Simulation summary

Al3 Cu1 In2 O8 (Cm), +1.6% isotropic strain within the (001) plane; DFT-r2SCAN; magnetic moment per atom: 0.01 μ_B/atom
Li2IrWO6 (R-3); PET-OMat-S (machine-learned potential); compression modulus: 153 GPa
Cd2STe (R3m); TPSS; V/N: 30.9 Å³ per atom
C2 Si1 Ti1 (P63mc), -1% isotropic strain within the (0001) plane; PET-OMAD-S (machine-learned potential); lowest zone-centre optic mode frequency (negative when imaginary): 100.5 cm^-1
O2 Sn1 (C2221); DFT-r2SCAN; V/N: 22.8 Å³ per atom; vs measured: O2 Sn1 (P42/mnm): volume 11.97 Å³/atom (diffraction)
WMoN2 (Pmm2), +1% uniaxial strain along [100]; DFT-r2SCAN (remark: doubtful: the average over energy may be far from the value at the Fermi level itself, and can even change the other way); electronic DOS in a window of about ±0.2 eV centered on the Fermi energy: 0.518 states/eV per atom
stannite Cu2CdSnSe4, +1% [110] uniaxial strain; DFT-r2SCAN; mean transverse strain ε_trans: -0.329 %
Bi1 Sb1 Sn1 Te4, two-dimensional (2D) nanosheet, uniaxial strain ε_yy = +3%, y in-plane and ⊥ shortest lattice vector; HSE06@PBE; conduction band minimum below the vacuum level: 4.47 eV
O6 Si2 Sn1 (C2), +2.4% isotropic strain within the (100) plane; revPBE+D3(BJ); average electron effective mass: 0.59 m₀
Pd3Fe (C2/m); PW91; magnetic moment per atom: 0.99 μ_B/atom; vs measured: Pd3Fe (Cu3Au type (L1_2), Pm-3m): saturation moment per atom 0.975 μB
O4 Si1 Sn1 (F-43m), at 0.5 GPa; DFT-PBEsol; lattice parameter a: 8.129 Å; density: 2.607 g cm⁻³; average nearest-neighbor distance: 1.668 Å; smallest first-neighbour distance of oxygen: 1.621 Å; longest center-to-vertex distance in the O coordination polyhedron: 1.621 Å; relative volume variation: -0.450 %
Al2NP (Cm); DFT-HSE06; theoretical band gap E_g: 1.17 eV
Ruddlesden-Popper Sr2TiO4; DFT-PBE; hole conductivity effective mass (directional harmonic mean): 1.498 m₀
Rb2PdCl6 (Fm-3m), on the lattice of Cs2PdCl6; DFT-PBE (remark: without LO-TO splitting); ω_max(Γ): 317 cm^-1
Cu2 O2 Sr1 (I41/amd), +3% isotropic strain within the (001) plane; DFT (LDA); V/N: 14.4 Å³ per atom
Br1 Cd1 S2 Sb1 (C2/m); HSE06@PBE; theoretical smallest valence-to-conduction band gap at the same k-point: 2.319 eV